| Crystal | Symmetry | Case | Method | Calculated E_g^dir [eV] | observed |
|---|---|---|---|---|---|
| (110)-oriented zinc-blende gallium(III) arsenide surface | - | 12.2 Å film | PBE0@PBE | 2.093 | bulk GaAs (zincblende, F-43m): band gap = 1.5 eV |
| (110)-oriented β-yttrium pyrosilicate surface | C2/m | 5.4 Å film | HSE06@PBE | 5.381 | - |
| CdZnSe2 | P3m1 | - | GLLB-SC | 1.612 | CdZnSe2 (alloy, F-43m): band gap = 2.1 eV (experimental value quoted from Adachi's 2009 compilation) |
| SnCO4 | I-4 | - | PBE+D3 | 3.379 | - |
| Be2PI | R3m | nanosheet, 1 layer | DFT-LDA | 2.638 | - |
| (010)-oriented SiGe surface | Cm | 7.9 Å film, hydrogen-capped | GLLB-SC | 1.809 | - |
| (100)-oriented tetragonal zirconium dioxide surface | - | 10.9 Å film | HSE06@PBE | 5.522 | ZrO2 (tetragonal, P42/nmc): smallest direct gap = 5.87 eV (film, nanostructure, 5 nm layers in Al2O3 nanolaminate, Al2O3 absorption subtracted, optical transmission and reflection) |
| (100)-oriented NaLiGa2Te4 surface | I-4 | 10.1 Å film | HSE06@PBE | 2.343 | - |
| theta-aluminum oxide | - | - | DFT (PBE) | 4.655 | Al2O3 (sapphire, R-3c): band gap = 9.0 eV |
| (10-10)-oriented wurtzite magnesium telluride surface | P6_3mc | 15.8 Å film | PBE+D3(BJ) | 2.551 | bulk MgTe (β, wurtzite, P63mc): band gap = 3.49 eV (direct) |
| InGa2AlP4 | Cm | - | DFT (PBEsol) | 1.077 | - |
| (100)-oriented YZnAsO surface | P4/nmm | 4.0 Å film | DFT-LDA | 1.209 | bulk YZnAsO (P4/nmm): band gap = 1.9 eV (optical) |
| (100)-oriented InAlN2 surface | Pna2_1 | 8.6 Å film | PBE+D3(BJ) | 1.187 | Al0.5In0.5N (alloy, wurtzite, P63mc): optical gap = 2.56 eV (film, sputtered on sapphire, degenerate n-type 10^20-10^21 cm-3, Burstein-Moss shifted) |
| As2Si3O9 | P6_3/m | nanosheet, 1 layer | hybrid DFT (HSE06) | 6.791 | - |
| (001)-oriented rock-salt sodium bromide surface | - | 5.9 Å film | DFT (PBEsol) | 4.353 | bulk NaBr (NaCl structure, Fm-3m): band gap = 7.5 eV |
| Ge3Si | R3m | (11-20) surface, 4.0 Å film, hydrogen-capped | HSE06@PBE | 2.803 | - |
| W4S3O5 | Cm | nanosheet, 2 layers | HSEsol | 1.927 | - |
| (11-20)-oriented La2YLuO6 surface | P3m1 | 5.7 Å film | DFT (PBE) | 2.632 | - |
| (11-20)-oriented LiNbO3-type lithium tantalate surface | - | 5.2 Å film | hybrid DFT (HSE06) | 5.441 | bulk LiTaO3 (R3c): smallest direct gap = 4.9 eV (298 K) |
| Au2O3 | Fdd2 | (010) surface, 12.8 Å film | HSE06@PBE | 1.351 | - |
| (110)-oriented antifluorite rubidium selenide surface | Fm-3m | 5.7 Å film | DFT (r2SCAN) | 2.102 | - |
| (100)-oriented InGaS2 surface | Pmn2_1 | 7.5 Å film | WC | 1.446 | - |
| In2Al3AsSb4 | R3m | (11-20) surface, 6.7 Å film | DFT (PBE) | 0.380 | - |
| (11-20)-oriented SnSi3 surface | P3m1 | 4.1 Å film, hydrogen-capped | DFT-LDA | 2.940 | - |